First-principles data

crystal, space group, theory, remark, result, measured
ML MoSe2 supported on NbN (100), -, r2SCAN+rVV10 with HSE06 band edges, "this method failed a lab check: a barrier's change between two contacts, against spectra", n-type barrier height 0.340 eV; p-type barrier height 1.46 eV, -
InSe (0001) (P6_3/mmc)/BaTe3 (100), -, r2SCAN+rVV10, -, work of separation (WoS) 0.165 J/m²; minimum interfacial distance 3.43 Å; dipole potential step across the interface -0.00185 eV, -
bilayer PbBi2Te4, -, r2SCAN+rVV10, -, normal stiffness 29.5 GPa/nm; shear stiffness per unit area 17.3 GPa/nm; vdW gap between facing atomic planes 2.94 Å, -
MgO (100)/RbCaF3 (100), -, r2SCAN+rVV10, -, work of separation (WoS) 0.517 J/m²; minimum interfacial distance 2.14 Å; dipole potential step across the interface 1.25 eV, -
"MgBr2 (0001)/WS2 (0001), lattice match 2", -, r2SCAN+rVV10, -, work of separation (WoS) 0.230 J/m²; minimum interfacial distance 3.57 Å; dipole potential step across the interface -0.0126 eV, -
"HgxCd1−xTe (x = 0.6875)/Hg0.1875Zn0.5Cd0.3125Te heterojunction, strained to CdTe (001)", -, HSE06+SOC, -, CBO (Hg0.1875Zn0.5Cd0.3125Te relative to Hg0.6875Cd0.3125Te) 0.711 eV; VBO (Hg0.6875Cd0.3125Te relative to Hg0.1875Zn0.5Cd0.3125Te) 0.155 eV; calculated bandgap of Hg0.6875Cd0.3125Te 0.105 eV; calculated bandgap of Hg0.1875Zn0.5Cd0.3125Te 0.972 eV, -
Pm-3m SrTiO3(100) on F-43m BeSe(110), -, r2SCAN+rVV10 with HSE06 band edges, -, VBO (SrTiO3 relative to BeSe) -1.46 eV; CBO (SrTiO3 relative to BeSe) -1.46 eV, -
"Fm-3m LiCl(100) on P42/nmc HfO2(001), fit 2", -, r2SCAN+rVV10, -, work of separation (WoS) 0.285 J/m²; minimum interfacial distance 2.04 Å; dipole potential step across the interface -0.265 eV, -
I-42d SiO2(100) on Pm-3m BaSnO3(110), -, r2SCAN+rVV10 with HSE06 band edges, -, VBO (SiO2 relative to BaSnO3) -1.53 eV; CBO (SiO2 relative to BaSnO3) 3.72 eV, -
"P6/mmm LaZn5(10-10) on R-3m CdCl2(0001), fit 2", -, r2SCAN+rVV10, -, minimum interfacial distance 2.52 Å; dipole potential step across the interface -1.20 eV, -
"Au (110)/RuAl (110), lattice match 2", -, r2SCAN+rVV10, -, work of separation (WoS) 3.30 J/m²; minimum interfacial distance 2.59 Å; ΔΦ (Au relative to RuAl) 0.121 eV, -
SnO2 (110)/MgCN2 (01-12), -, r2SCAN+rVV10, -, work of separation (WoS) 0.854 J/m²; minimum interfacial distance 2.00 Å; dipole potential step across the interface 0.791 eV, -
In2Se3-oct on GaS, -, r2SCAN+rVV10 with HSE06 band edges, -, CBO (In2Se3-oct relative to GaS) -1.83 eV, -
P63mc CuI(10-10) on P63/mmc MoTe2(0001), -, r2SCAN+rVV10 with HSE06 band edges, -, VBO (CuI relative to MoTe2) -0.139 eV; CBO (CuI relative to MoTe2) 1.25 eV, -
"In0.25Al0.1875Ga0.5625N/InxGa1−xN (x = 0.125) heterojunction, strained to GaN (0001)", -, HSE06+SOC, this method failed a lab check: barrier for holes, VBO (In0.25Al0.1875Ga0.5625N relative to In0.125Ga0.875N) -0.0493 eV, -
MnFeB2, I4_1md, r2SCAN, the magnetic order is undecided, total magnetic moment per atom 1.0 μ_B/atom, "MnFeB2 (alloy, Pnma): saturation moment per atom = 0.6816 μB (magnetometry)"